KSmP4O12 (C2/c): theory against experiment

Volume
- calculated, r2SCAN: 13.39 Å³/atom
- measured: 13.39 Å³/atom (diffraction)